Computed values

PET-OMAD-S (machine-learned potential) run on B2NP in R3m finished: bulk elastic modulus = 220 GPa
HSE06@PBE run on K2TeBr6 in P4/mnc finished: computed VBM–CBM gap = 2.9 eV [experimental value: K2TeBr6 (P21/c): optical gap 2.17 eV (optical)]
PBE+D3(BJ) run on Mo3ReS6Se2 in P-6m2 finished: magnetic moment per atom = 0.0 μB/atom
PBEsol run on FeCo3PtNi3 in P-4m2, +0.8% axial strain in the [001] direction finished: magnetic moment per atom = 1.2 μB/atom
HSE06 run on GeBi2Te4 in R-3m finished: computed VBM–CBM gap = 0.9 eV [experimental value: band gap 0.18 eV]
PBE+D3(BJ) run on SbNbP2Cl2 in P-6m2 finished: formation energy per atom = -0.1 eV/atom
PBE run on hcp Mg in P63/mmc finished: volume per atom = 23 Å³ per atom [experimental value: volume 23.79 Å³/atom (diffraction)]
r²SCAN+rVV10 run on Hf2Nb3N5 in P-6m2 finished: computed VBM–CBM gap = 0.0 eV
PBEsol run on Co9PtNi2 in P4/mmm, +3% biaxial strain in the (001) plane finished: density of states N(E) averaged over approximately EF ± 0.4 eV = 1.137 states/eV per atom, spin polarisation near the Fermi level = -66.34 %, maximum local spin moment = 1.692 μB, mean in-plane stress σ∥ (positive = tensile) = 7.044 GPa
PBEsol run on Fe2CoPtNi8 in Amm2, -2.4% uniaxial strain along [001] finished: a = 3.581 Å, unit-cell parameter b = 4.978 Å, lattice constant c = 14.61 Å, density = 10.65 g/cm^3, average nearest-neighbor distance = 2.394 Å, minimum first-shell distance around Pt = 2.489 Å
r²SCAN+D3(BJ) run on NbMo3S8 in Pmm2, +4.5% axial strain in the [001] direction finished: computed VBM–CBM gap = 0.0 eV
PBE run on Ge2PBr, 2D slab, uniaxially strained by -1.2% along a shortest lattice vector (remark: doubtful) finished: hole effective mass mh* harmonically averaged over directions = 0.463 m_e
PBE run on Mo2VN3 in Pmn21 finished: density of states N(E) averaged over approximately EF ± 0.4 eV = 0.521 states/eV per atom
PBEsol run on ZrGe3Si2N8 in C2 finished: computed VBM–CBM gap = 1.7 eV
PBE run on tetragonal perovskite PbTiO3, uniaxially strained by +1.5% along [110], zero transverse strain finished: E_strain = 2.062 meV per atom, applied uniaxial stress (σ > 0 for tension) = 3.082 GPa
PBEsol run on ZrPtSi4 in Amm2, under 6 GPa finished: volume per atom = 15 Å³ per atom
PBE run on LaZn5 in P6/mmm finished: computed VBM–CBM gap = 0.0 eV
PBE run on layered hexagonal ScN finished: lowest q = 0 optical phonon frequency ν_opt (minus sign if imaginary) = 226.4 cm⁻¹
PBEsol run on LuPtSn2 in P4/mmm finished: density = 12.29 g/cm^3, a = 4.407 Å, lattice constant c = 4.226 Å, mean distance d_avg of the 12 nearest atoms from the Sn site = 3.074 Å
PBEsol run on B2 CoGa in Pm-3m, -1.5% biaxial strain in the (001) plane (remark: doubtful: differences from other cells or methods may come from unequal k-meshes, smearings or other settings) finished: lowest q = 0 optical phonon frequency ν_opt (minus sign if imaginary) = 243.1 cm⁻¹
PBE run on InSb3Te6, sheet, on the lattice of BiSb3Te6 (remark: doubtful) finished: ionization energy = 5.1 eV
PBEsol run on NbWSe4 in P-6m2 finished: density of states N(E) averaged over approximately EF ± 0.2 eV = 0.464 states/eV per atom
PBEsol run on α-CsPbI3 finished: Voigt-Reuss-Hill Poisson ratio ν_VRH = 0.313, polycrystalline longitudinal sound velocity = 2.365 km/s, transverse elastic wave velocity in the polycrystal = 1.234 km/s, elastic Debye temperature θD = 112.2 K
r²SCAN+rVV10 run on PbSiP2 in R3m, under 2 GPa (remark: doubtful: the gap is so narrow that the bands may be crossed or inverted) finished: computed VBM–CBM gap = 0.1 eV